lillianite Pb3Bi2S6 by rVV10 -> computed E_g^dir 0.73 eV
B1 NaBr, structure from r2SCAN with the rVV10 vdW correction by TASK -> computed E_g^dir 7.58 eV; vs lab value: band gap = 7.5 eV (rock-salt, approximate)
YbCl2 in Pbca, No. 61 by vdW-DF2 -> volume per atom 27 Å^3/atom; vs lab value: volume = 25.61 Å³/atom (diffraction)
CaZn2 in Imma, No. 74 by r2SCAN0 -> shear modulus (isotropic average) 27.6 GPa, Young's modulus of a randomly oriented polycrystal 69.3 GPa, Poisson's ratio of a randomly oriented polycrystal 0.255, second-order elastic constant C11 118 GPa, second-order elastic constant C12 10.3 GPa, second-order elastic constant C13 31.2 GPa
zinc-blende CdTe in F-43m by PBE0 -> computed E_g^dir 2.09 eV; vs lab value: band gap = 1.56 eV (0 K)
Ba2V2Te2O11 in P21/m by PBE0 -> formation enthalpy -2.2 eV per atom
Bi7O5F11 in C2, No. 5 by vdW-DF2 -> unit-cell edge length a 13.785 Å, b 5.733 Å, lattice parameter c 9.471 Å, lattice parameter β 96.27 °; vs lab value: a = 13.524, b = 5.529, c = 9.189 Å (293 K, powder X-ray diffraction, on the paper's own axes)
CoNb2O6 in Pbcn, No. 60 by PBE+U -> static dielectric constant 28; vs lab value: static permittivity = 22 (ceramic, at 6.7 GHz)